First-principles data

Li3AgCl4 [R3m, rhombohedral] (+1% (0001) biaxial strain) was studied in evGW@r2SCAN, where its calculated band gap equals 5.99 eV. Within HSE06, RbMgSbI6 [P312, trigonal] is found to have a calculated band gap of 3.21 eV. Within LDA, La2PdPt [Amm2] (on the lattice of La2PdCu) is found to have a calculated band gap of 0.00 eV. HZnOF [Pnma] (+1.5% shear strain between [100] and [010]) was studied in optPBE-vdW, where its calculated band gap equals 2.66 eV. Experimentally, unstrained HZnOF (Pna21) has an optical gap of 3.6 eV (298 K, direct transition assumed, UV-Vis Tauc plot). Ir3S8 [R-3, rhombohedral] was studied in mBEEF, where its calculated band gap equals 0.00 eV. Te [P3121, trigonal] (under 0.5 GPa) was studied in PBEsol, where its calculated band gap equals 0.00 eV. In the lab, Te (hexagonal, P3121) at ambient pressure shows a band gap of 0.33 eV. GeMoO4 [I41md, tetragonal] was studied in PBEsol+DMFT, where its calculated band gap equals 0.00 eV. Within r2SCAN+SOC, LaCd2 [Fd-3m, cubic] is found to have a calculated band gap of 0.00 eV. Li3TaO4 [I-42m, tetragonal] (in the unit cell of Li3VO4) was studied in GAM, where its calculated band gap equals 5.60 eV. In experiments on unstrained Li3TaO4 (alloy, Fm-3m), the band gap is 4.65 eV. Within LDA, Y4ScAl5 [P4/mmm, tetragonal] is found to have a calculated band gap of 0.00 eV. Within vdW-DF-C09, NiCu2Pt [P4/mmm] (on the lattice of NiCu2In) is found to have a calculated band gap of 0.00 eV. TaNO [C2/m, monoclinic] ((001) plane strained biaxially by -2.4%, remaining dimensions unchanged) was studied in HSE06, where its calculated band gap equals 3.45 eV. Experiment gives unstrained TaNO (C2/m) an optical gap of 2.15 eV (roughly, at an unstated temperature).